Computed values

With DFT (PBEsol), we obtain for K3NaSe2O6 [P-3] an average electron effective mass of 1.36 mₑ. With DFT (LDA), we obtain for the (100) surface of Co2NiSi6 [I4/mmm] (3.8 Å film) an electronic density of states near the Fermi level (within about 0.2 eV) of 0.534 states/eV per atom. With r2SCANh, we obtain for the C_N defect in willemite-II Si3N4 [I-43d, no. 220] (on 1 of 16 sublattice sites) a computed electronic gap between occupied and empty levels of 2.483 eV, a net spin magnetic moment per cell of 1 μB and a largest atomic spin magnetic moment of 0.392 μB. Calculations on hieratite (K2SiF6) with PBE0@PBE yield a computed energy gap of 10.6 eV. Experiment gives it an optical gap of 9.6 eV (powder, 7.3 K, exciton peak in synchrotron VUV luminescence excitation spectrum). With revPBE, we obtain for the (11-20) surface of AlBAsSb [R3m, no. 160] (film 3.9 angstroms in thickness) an ionization potential of 5.2 eV. Calculations on the Li_i⁰ defect in WS2 [P63/mmc, no. 194] (24-atom supercell) with PBE+D3(BJ) yield a largest displacement magnitude among host-lattice atoms of 0.939 Å. Calculations on the (110) surface of xenotime-type ScAsO4 (film 9.7 angstroms in thickness) with DFT (PBE) yield an avg. NN distance r_NN of 1.791 Å, a distance between the top and bottom atomic planes of the slab of 9.182 Å and a separation of the closest pair of atoms of 1.708 Å. Calculations on a neutral C interstitial in rock-salt InN [Fm-3m] (32-atom cell, In-rich) with DFT (PBE) (remark: doubtful: it includes the strain energy of another functional's geometry) yield a ΔE_f of 4.7 eV.